Calculated properties

According to LDA, WRh (P4/nmm, #129) has a K_0 of 330 GPa. At the Stillinger-Weber (force field) level, Cd2HgS2Te (Imm2) (+3% biaxial strain in the (010) plane, other dimensions held) shows a strain energy E_s of 18.30 meV per atom and a mean in-plane stress (negative in compression) of 3.368 GPa. At the r2SCAN level, SrCuPtSn₂ (I-4m2, #119) (at the lattice parameters of SrCuPtGe₂) shows an electronic DOS in a window of about ±0.2 eV centered on the Fermi energy of 0.412 states/eV per atom, a Drude ħω_p (rms average over x, y and z) of 5.915 eV, an intraband plasma energy for polarisation parallel to the basal plane of 5.695 eV, a free-carrier plasma energy in the c direction of 6.331 eV, a ρ_0λ averaged over transport directions of 11.95 10⁻¹⁶ Ω m² and a ρ_0λ within the basal plane of 12.28 10⁻¹⁶ Ω m². At the HSE06 level, HfAuPtZn (F-43m, #216) shows a lowest optical phonon frequency at Γ (imaginary shown as negative) of 64.60 cm⁻¹. According to MACE-MPA-0 (machine-learned potential), KSr₂InBr₆ (R3, #146) has a G_VRH of 6.09 GPa, a Young's modulus (Voigt–Reuss–Hill average) of 16.40 GPa, an elastic stiffness constant C11 of 28.20 GPa, an elastic stiffness constant C12 of 16.77 GPa, an elastic stiffness constant C13 of 14.22 GPa and an elastic stiffness constant C33 of 18.42 GPa. According to r2SCAN, B₃Al₂P₂Sb₃ (R3m, #160) (remark: without LO-TO splitting) has a highest optical phonon frequency at Γ of 674 cm⁻¹. According to r2SCAN, V₂GaC (R3m, #160) has a ΔH_f of -0.6 eV per atom. According to HSE06+D3(BJ), AlGaSe₂ (Cm, #8) has a mean atomic volume of 24 Å³/atom. According to r²SCAN+D3(BJ)-ATM, MgZnAl₄O₈ (R3m, #160) has a mean atomic volume of 9 Å³/atom. According to r2SCAN, Mg₂Co₃As (R-3m, #166) has a mean atomic volume of 13 Å³/atom. According to AM05, RbFeO₆Cl (P312, #149) has a mean atomic volume of 14 Å³/atom. At the PBEsol level, YScO₄ (Cm, #8) (ε_biax = -1% in the (010) plane) shows a mean atomic volume of 11 Å³/atom. According to PET-OMAD-S (machine-learned potential), ScIn₂AlN₄ (R-3m, #166) (under 2 GPa) has a lowest optical phonon frequency at Γ (imaginary shown as negative) of 98.78 cm⁻¹, a directionally averaged lattice thermal conductivity κ_L at 300 K of 7.985 W/(m·K), a lattice contribution to the thermal conductivity normal to the c axis at 300 K of 8.748 W/(m·K), a lattice contribution to the c-axis thermal conductivity at 300 K of 6.460 W/(m·K) and a direction-averaged lattice contribution to the thermal conductivity at 300 K with every element isotopically pure of 7.991 W/(m·K). According to PET-OMat-S (machine-learned potential), K₂NaGaI₄ (P2/m, #10) has a ΔH_f of -1.2 eV per atom. According to PBEsol, Be₂Zn₂Se₃S (Cm, #8) has a ΔH_f of -0.8 eV per atom. At the r2SCAN level, LaTiCu₂Ga (I-4m2, #119) (at the lattice parameters of LaTiIr₂Ga) shows a ρ_ph(300 K) in the ab plane of 97.95 uOhm cm, a phonon resistivity ρ_ph parallel to c at T = 300 K of 112.8 uOhm cm, an electron-phonon coupling strength λ of 0.596 and a conduction-electron mean free path at 300 K of 2.469 nm. According to r2SCAN, YPtP (P-6m2, #187) has a mass per unit volume of 9.164 g/cm^3, a mean nearest-neighbour distance of 2.604 Å, a lattice constant a of 4.104 Å, a cell parameter along the c axis of 3.913 Å and an average nearest-neighbor distance at the 12-coordinate Y site of 3.073 Å. According to HSE06, Ba₂CuAuO₄ (P4/mmm, #123) (ε_biax = -1% in the (100) plane) has an electronic DOS in a window of about ±0.2 eV centered on the Fermi energy of 0.203 states/eV per atom, a highest spin magnetic moment among all atomic sites of 0.618 μB, a strain energy E_s of -7.993 meV per atom and a mean in-plane stress (negative in compression) of -1.734 GPa. According to HSE06, MgSO₄ (I-4, #82) (+1% uniaxial strain parallel to [001]) has a mean atomic volume of 18 Å³/atom. As measured, unstrained MgSO4 (Pnma) has a volume of 11.30 Å³/atom (4 K, diffraction). At the SevenNet-0 (machine-learned potential) level, K₂Cd₂OSe₂ (C2/m, #12) shows a lowest optical phonon frequency at Γ (imaginary shown as negative) of 57.54 cm⁻¹. According to PBEsol+SOC, FeCo₄Ga₃ (P4/mmm, #123) has a net magnetization of 0.7 μ_B/atom. According to r²SCAN+D3(BJ)-ATM, Li₂BeSiTe₄ (I-4, #82) (under 6 GPa) has a lowest optical phonon frequency at Γ (imaginary shown as negative) of 48.13 cm⁻¹, a mean electronic dielectric constant ε_∞ of 6.807 and a direction-averaged n(0) of 2.609. At the SevenNet-0+D3(BJ) (machine-learned potential) level, LaLuNb₂O₈ (I-4, #82) shows a lowest optical phonon frequency at Γ (imaginary shown as negative) of 91.96 cm⁻¹. According to r2SCAN, Si₃C (R3m, #160) (remark: doubtful: the k-mesh, or the interpolation on it, may be too coarse) has a mean atomic volume of 15 Å³/atom.